Calculated properties

When ZnCdTaN3 (C2/m) is calculated with PBEsol, the volume is 11 Å³ per atom.
When HfV8MoW2 (P3m1) is calculated with PBEsol, the volume is 14 Å³ per atom.
When InAlGaN3 (Pmn2_1) is calculated with PET-MAD-S 1.6+D3(BJ) (machine-learned potential), the volume is 12 Å³ per atom.
We ran r2SCAN on YAlO3 (Pnma) and found that its volume is 10 Å³ per atom. As measured, YAlO3 (P63/mmc) has a volume of 12.34 Å³/atom (diffraction).
When CaMoO4 (I4_1/amd) is calculated with r2SCAN+rVV10, the volume is 15 Å³ per atom. Measurements on CaMoO4 (I41/a) find a volume of 12.98 Å³/atom (diffraction).
We ran PBEsol on Sb3TeSe (P2/m) and found that its volume is 29 Å³ per atom.
We ran rev-vdW-DF2 on Hf2ZrS5Te (P1) and found that its volume is 24 Å³ per atom.
We ran r2SCAN on Au3In4Sb2 (Immm) and found that its volume is 25 Å³ per atom.
We ran r2SCAN on LiTiTe2 (P-3m1) and found that its volume is 24 Å³ per atom.
When Rh2CoAl (Fm-3m) is calculated with PBEsol, the volume is 13 Å³ per atom.
We ran PBEsol on Ca2Cd2P3 (C2/m) and found that its volume is 22 Å³ per atom.
We ran r2SCAN+D3(BJ) on OsOBrCl (C2/c) and found that its volume is 20 Å³ per atom.
We ran PET-OMat-S (machine-learned potential) on double perovskite Ba2CoWO6 and found that its volume is 14 Å³ per atom. Measurements on it find a volume of 13.30 Å³/atom (diffraction).
We ran HSE06 on Hf3Ir3Co3AlIn2 (Imm2) and found that its volume is 16 Å³ per atom.
When BaPd3O4 (Pm-3n) is calculated with PBEsol, the volume is 13 Å³ per atom.
When MoCo5Pt6 (Immm) is calculated with PBEsol, the volume is 13 Å³ per atom.